DFT results

Crystal	Space group	Theory	Volume per atom [Å³ per atom]	expt.
CoFe	Cmmm	MEAM (force field)	11.4	CoFe (Pm-3m): volume = 11.66 Å³/atom (diffraction)